Computed values

- body-centered cubic Rb: GGA-PBE ρ 1.558 g/cc, average nearest-neighbor distance ⟨dNN⟩ 4.909 Å, cell parameter a 5.668 Å, mean Rb-site bond distance (CN = 8) 4.909 Å; vs lab value: density 1.52 g/cm³ (bcc), a = 5.62 Å (bcc, A2, 100 K)
- orthorhombic LaPt (space group Cmcm): GGA-PBEsol ρ 11.40 g/cc, average nearest-neighbor distance ⟨dNN⟩ 3.005 Å, cell parameter a 3.942 Å, lattice parameter b 10.98 Å, lattice parameter c 4.493 Å, mean Pt-site bond distance (CN = 9) 3.052 Å; vs lab value: a = 3.974, b = 11.037, c = 4.558 Å (on the paper's own axes)
- trigonal NbWO4 (space group P-3m1): rev-vdW-DF2 ρ 7.901 g/cc, average nearest-neighbor distance ⟨dNN⟩ 2.061 Å, cell parameter a 2.898 Å, lattice parameter c 19.70 Å, mean O-site bond distance (CN = 3) 2.062 Å
- trigonal Pb3Ge5 (space group P3m1): GGA-PBE ρ 6.923 g/cc, average nearest-neighbor distance ⟨dNN⟩ 2.641 Å, cell parameter a 3.958 Å, lattice parameter c 17.41 Å, mean Pb-site bond distance (CN = 4) 3.278 Å
- orthorhombic ordered Ta0.5Nb0.5Si (space group Immm): GGA-PBEsol ρ 8.897 g/cc, average nearest-neighbor distance ⟨dNN⟩ 2.581 Å, cell parameter a 3.537 Å, lattice parameter b 4.632 Å, lattice parameter c 7.521 Å, mean Ta-site bond distance (CN = 12) 2.826 Å
- cubic MnZnCo4S8 (space group F-43m): GGA-PBE ρ 4.564 g/cc, average nearest-neighbor distance ⟨dNN⟩ 2.277 Å, cell parameter a 9.624 Å, mean Mn-site bond distance (CN = 4) 2.331 Å
- tetragonal ordered PtGe0.5Si0.5 (space group P4/mmm), 8 GPa: GGA-PBE ρ 13.64 g/cc, average nearest-neighbor distance ⟨dNN⟩ 2.629 Å, mean Pt-site bond distance (CN = 12) 2.788 Å
- trigonal In2GaAs3 (space group P3m1), ordered P3m1 structure with 17% unlike-atom pairs: GGA-PBE ρ 5.235 g/cc, average nearest-neighbor distance ⟨dNN⟩ 2.593 Å, cell parameter a 4.263 Å, lattice parameter c 21.12 Å
- monoclinic ScLuTa2O8 (space group P2): r²SCAN ρ 8.103 g/cc, average nearest-neighbor distance ⟨dNN⟩ 1.966 Å, cell parameter a 4.919 Å, lattice parameter b 5.714 Å, lattice parameter c 5.180 Å, interaxial angle β in the conventional cell 92.49 °
- cubic ordered AlSb0.25As0.75 (space group P-43m), +2.25% biaxial strain parallel to (001): GGA-PBEsol ρ 3.782 g/cc, average nearest-neighbor distance ⟨dNN⟩ 2.517 Å, minimum first-shell distance around As 2.501 Å, longest As–neighbour distance in the first coordination sphere 2.504 Å, out-of-plane strain ε⊥ for the (001) orientation -2.347 %
- tetragonal Al3C2F (space group P-4m2): GGA-PBE ρ 3.135 g/cc, average nearest-neighbor distance ⟨dNN⟩ 2.135 Å, cell parameter a 2.904 Å, lattice parameter c 7.790 Å, average distance from the Al site to its first coordination shell 2.166 Å
- rhombohedral CdTiO3 (space group R3c): GGA-PBEsol ρ 6.173 g/cc, average nearest-neighbor distance ⟨dNN⟩ 1.942 Å, cell parameter a 5.336 Å, lattice parameter c 13.63 Å, min. NN distance for Cd 2.210 Å; vs lab value: CdTiO3 (perovskite, Pnma): density 6.32 g/cm³
- tetragonal ordered GeS0.5Se0.5 (space group P4/mmm): GGA-PBE ρ 4.961 g/cc, average nearest-neighbor distance ⟨dNN⟩ 2.778 Å, cell parameter a 3.929 Å, lattice parameter c 5.558 Å, mean Ge-site bond distance (CN = 6) 2.778 Å
- CoCuRh4O8 (space group F-43m), -1.5% uniaxial strain along [001]: GGA-PBEsol ρ 7.317 g/cc, average nearest-neighbor distance ⟨dNN⟩ 1.981 Å, minimum first-shell distance around Co 1.938 Å, longest Co–neighbour distance in the first coordination sphere 1.938 Å, mean transverse strain ε_trans 0.610 %
- In2S3 (space group R-3): GGA-PBE ρ 4.529 g/cc, average nearest-neighbor distance ⟨dNN⟩ 2.618 Å, cell parameter a 6.625 Å, lattice parameter c 18.86 Å, mean In-site bond distance (CN = 6) 2.663 Å; vs lab value: In2S3 (I41/amd): density 4.63 g/cm³
- α-CsPbI3: GGA-PBE ρ 4.550 g/cc, average nearest-neighbor distance ⟨dNN⟩ 3.469 Å, cell parameter a 6.408 Å, mean I-site bond distance (CN = 2) 3.204 Å; vs lab value: a = 6.289 Å (cubic perovskite)
- willemite-II Si3N4 (space group I-43d), -1.5% biaxial strain in the (110) plane: GGA-PBEsol ρ 3.536 g/cc, average nearest-neighbor distance ⟨dNN⟩ 1.732 Å, minimum first-shell distance around Si 1.730 Å, longest Si–neighbour distance in the first coordination sphere 1.745 Å, out-of-plane strain ε⊥ for the (110) orientation 0.859 %; vs lab value: unstrained Si3N4 (β, P63/m): density 3190 kg/m³ (theoretical pore-free density)
- zincblende Si0.5Ge0.5, +2.4% biaxial strain parallel to (110): GGA-PBE ρ 3.642 g/cc, average nearest-neighbor distance ⟨dNN⟩ 2.447 Å, minimum first-shell distance around Si 2.447 Å, longest Si–neighbour distance in the first coordination sphere 2.477 Å, out-of-plane strain ε⊥ for the (110) orientation -0.918 %
- hexagonal CdTe: GGA-PBEsol ρ 5.831 g/cc, average nearest-neighbor distance ⟨dNN⟩ 2.809 Å, cell parameter a 4.583 Å, lattice parameter c 7.516 Å, mean Te-site bond distance (CN = 4) 2.810 Å; vs lab value: density 5.9 g/cm³ (wurtzite, 300 K), a = 4.57, c = 7.47 Å (hexagonal)
- monoclinic ordered Hf0.25Ti0.75Si0.75Ge0.25 (space group Pm): GGA-PBEsol ρ 6.476 g/cc, average nearest-neighbor distance ⟨dNN⟩ 2.501 Å, cell parameter a 5.073 Å, lattice parameter b 3.631 Å, lattice parameter c 7.119 Å, interaxial angle β in the conventional cell 110.5 °
- orthorhombic ordered KAuI1.5Br1.5 (space group Fmm2): GGA-PBE ρ 4.511 g/cc, average nearest-neighbor distance ⟨dNN⟩ 2.770 Å, cell parameter a 11.63 Å, lattice parameter b 11.78 Å, lattice parameter c 11.73 Å, average distance from the Br site to its first coordination shell 2.495 Å
- tetragonal TaVSe5 (space group I4mm): GGA-PBEsol ρ 4.108 g/cc, average nearest-neighbor distance ⟨dNN⟩ 2.333 Å, cell parameter a 6.578 Å, lattice parameter c 11.71 Å, mean Se-site bond distance (CN = 2) 2.387 Å
- monoclinic LiAlAs2O7 (space group C2): GGA-PBEsol ρ 4.093 g/cc, average nearest-neighbor distance ⟨dNN⟩ 1.738 Å, cell parameter a 6.586 Å, lattice parameter b 8.048 Å, lattice parameter c 4.669 Å, interaxial angle β in the conventional cell 104.1 °; vs lab value: a = 6.583, b = 8.007, c = 4.635 Å (single crystal, 293 K, single-crystal X-ray diffraction, on the paper's own axes); LiAlAs2O7 (monoclinic): density 4.146 g/cm³ (calculated from lattice parameters, X-ray)
- tetragonal AuSn2 (space group I4/mmm): GGA-PBEsol ρ 10.47 g/cc, average nearest-neighbor distance ⟨dNN⟩ 2.984 Å, cell parameter a 3.264 Å, lattice parameter c 12.93 Å, mean Au-site bond distance (CN = 12) 3.078 Å; vs lab value: AuSn2 (Pbca): density 10.168 g/cm³ (296.9 K, specific gravity of alloy at this composition)
- rhombohedral GeGa2Te4 (space group R3m): rVV10 ρ 6.005 g/cc, average nearest-neighbor distance ⟨dNN⟩ 2.840 Å, cell parameter a 4.146 Å, lattice parameter c 40.26 Å, mean Ga-site bond distance (CN = 6) 2.927 Å
- cubic LaAlO3 (space group Pm-3m), +3% uniaxial strain along [110]: GGA-PBE ρ 6.307 g/cc, average nearest-neighbor distance ⟨dNN⟩ 2.065 Å, minimum first-shell distance around La 2.689 Å, longest La–neighbour distance in the first coordination sphere 2.775 Å, mean transverse strain ε_trans -0.604 %; vs lab value: unstrained LaAlO3 (rhombohedral perovskite, R-3c): density 6.51 g/cm³
- Fe7IrMnNi5 (space group P4mm): GGA-PBEsol (remark: doubtful) ρ 10.03 g/cc, average nearest-neighbor distance ⟨dNN⟩ 2.474 Å, cell parameter a 2.508 Å, lattice parameter c 24.52 Å, mean Ir-site bond distance (CN = 12) 2.560 Å
- orthorhombic Sr3La3Ga2O10 (space group Fmm2): GGA-PBEsol ρ 6.301 g/cc, average nearest-neighbor distance ⟨dNN⟩ 2.083 Å, cell parameter a 9.346 Å, lattice parameter b 11.29 Å, lattice parameter c 9.782 Å, mean Sr-site bond distance (CN = 8) 2.587 Å
- α-Ca: GGA-PBE ρ 1.576 g/cc, average nearest-neighbor distance ⟨dNN⟩ 3.909 Å, cell parameter a 5.528 Å, mean Ca-site bond distance (CN = 12) 3.909 Å; vs lab value: density 1.55 g/cm³ (α, 300 K), a = 5.588 Å (ccp, 298 K, average of several determinations)
- rhombohedral Li4Ru3NiO8 (space group R-3m): GGA-PBEsol ρ 5.982 g/cc, average nearest-neighbor distance ⟨dNN⟩ 2.059 Å, cell parameter a 5.822 Å, lattice parameter c 14.68 Å, mean Ru-site bond distance (CN = 6) 2.050 Å
- cubic PdGe (space group F-43m): GGA-PBE ρ 6.655 g/cc, average nearest-neighbor distance ⟨dNN⟩ 2.439 Å, cell parameter a 5.633 Å, min. NN distance for Pd 2.439 Å
- cubic In4CN3 (space group Pm-3m): GGA-PBEsol ρ 8.325 g/cc, average nearest-neighbor distance ⟨dNN⟩ 2.339 Å, cell parameter a 4.678 Å, mean In-site bond distance (CN = 6) 2.339 Å